Simulation summary

Calculations on Ag2 P2 Y1 [I4/mmm, #139] with PET-OMat-S (machine-learned potential) yield an atomic volume of 18.9 Å³ per atom.
Calculations on Hf1 Si8 Ti3 [C222, #21] ((001)-plane biaxial strain: +1%) with DFT-LDA yield an atomic volume of 14.3 Å³ per atom.
In the lab, CdS (P63mc) shows a volume of 25.12 Å³/atom (diffraction). Calculations on wurtzite CdS [P63mc] with GGA-PBEsol yield an atomic volume of 24.8 Å³ per atom.
Calculations on Ge3SiO8 [Cmmm] with rigid-ion Morse (force field) yield an atomic volume of 9.1 Å³ per atom.
With r²SCAN, we obtain for GeSb2Se2Te2 [I-4m2] an atomic volume of 29.4 Å³ per atom.
When Mg2P2O7 (C2/m) is measured, the volume is 10.69 Å³/atom (diffraction). With MACE-MPA-0+D3(BJ) (machine-learned potential), we obtain for beta-Mg2P2O7 [C2/m] an atomic volume of 10.7 Å³ per atom.
Calculations on Al4 As3 Sb1 [R3m, #160] with GFN1-xTB (tight binding) yield an atomic volume of 22.6 Å³ per atom.
Calculations on ZrWSe4 [P2/m] with rev-vdW-DF2 yield an atomic volume of 22.1 Å³ per atom.
With PET-OMat-S (machine-learned potential), we obtain for Fe1 Mg1 Te2 [P3m1, #156] an atomic volume of 31.7 Å³ per atom.
Calculations on S1 Se1 Te2 Zn4 [Pm, #6] (at 0.5 GPa) with GGA-PBE yield an atomic volume of 25.3 Å³ per atom.
Calculations on Ge1 N8 Sn5 [F-43m, #216] (under uniaxial strain of -3% in the [001] direction) with SCAN yield an atomic volume of 12.5 Å³ per atom.
Calculations on wurtzite aluminum phosphide [P63mc, #186] with rev-vdW-DF2 yield an atomic volume of 20.8 Å³ per atom.
With GGA-PBE, we obtain for Hf2 O8 V1 Zr1 [Pmm2, #25] an atomic volume of 10.9 Å³ per atom.
With EAM (force field), we obtain for Cu1 Pb3 Zr5 [P63/mcm, #193] (at 1 GPa) (remark: doubtful: it relaxed to a cell whose proportions differ from the given one's by over 8%) an atomic volume of 25.9 Å³ per atom.
Calculations on Au1 Ge2 Sb1 Te5 [P3m1, #156] with rev-vdW-DF2 yield an atomic volume of 27.6 Å³ per atom.
Calculations on Li2 Mg1 O6 Si2 [R-3, #148] (at 9 GPa) with rigid-ion Morse (force field) yield an atomic volume of 8.7 Å³ per atom.
Calculations on Bi1 Pb1 Sb1 Te4 [I-4m2, #119] (at 4 GPa) with GFN1-xTB (tight binding) yield an atomic volume of 29.7 Å³ per atom.
As measured, unstrained ScN (Fm-3m) has a volume of 11.46 Å³/atom (diffraction). With SCAN, we obtain for rock-salt scandium nitride [Fm-3m, #225] (under uniaxial strain of +2.4% in the [110] direction) an atomic volume of 11.6 Å³ per atom.
With DFT-LDA, we obtain for Ge5 P8 Si1 [Pm, #6] an atomic volume of 21.6 Å³ per atom.
Calculations on Cd3 O4 Zn1 [P-43m, #215] (under uniaxial strain of +1.5% in the [001] direction) with MACE-MPA-0 (machine-learned potential) yield an atomic volume of 15.7 Å³ per atom.
With GGA-PBE, we obtain for double perovskite Cs2AgInF6 [Fm-3m] an atomic volume of 19.7 Å³ per atom.
Calculations on half-Heusler yttrium platinum bismuthide with PW91 yield an atomic volume of 25.6 Å³ per atom.
When Ca1 F6 Pd1 (R-3) is measured, the volume is 14.18 Å³/atom (diffraction). Calculations on Ca1 F6 Pd1 [R-3, #148] with PET-MAD-S 1.6 (machine-learned potential) (remark: doubtful: it relaxed to a cell whose proportions differ from the given one's by over 8%) yield an atomic volume of 14.0 Å³ per atom.
Calculations on Mo1 N5 W4 [P-6m2, #187] ((0001)-plane biaxial strain: +2%) with LAK yield an atomic volume of 10.6 Å³ per atom.
When F5 Sr1 V1 (P21/c) is measured, the volume is 13.46 Å³/atom (diffraction). With PBE+U, we obtain for F5 Sr1 V1 [C2/c, #15] an atomic volume of 16.8 Å³ per atom.
In the lab, unstrained GaP (F-43m) shows a volume of 20.24 Å³/atom (diffraction). With GFN1-xTB (tight binding), we obtain for zinc-blende gallium phosphide ((110)-plane biaxial strain: +1%) an atomic volume of 22.8 Å³ per atom.
With GGA-PBEsol, we obtain for Al3 As2 In3 P1 Sb3 [Cm, #8] (at 0.5 GPa) an atomic volume of 27.6 Å³ per atom.
Calculations on K3NaCrCl6 [R-3m] (at 4 GPa) with MACE-MPA-0 (machine-learned potential) yield an atomic volume of 24.8 Å³ per atom.
Calculations on C1 N5 Nb3 Ta3 [Cm, #8] ((001)-plane biaxial strain: +0.8%) with GGA-PBEsol yield an atomic volume of 10.6 Å³ per atom.
Calculations on LaOH [Fddd] with r²SCAN+SOC yield an atomic volume of 17.5 Å³ per atom.
In experiments on BiNbO4 (P-1), the volume is 13.55 Å³/atom (diffraction). With SevenNet-0 (machine-learned potential), we obtain for bismuth niobate [P-4m2, #115] an atomic volume of 12.8 Å³ per atom.
Calculations on Cd2SSe [P4/mmm] with vdW-DF-C09 yield an atomic volume of 21.3 Å³ per atom.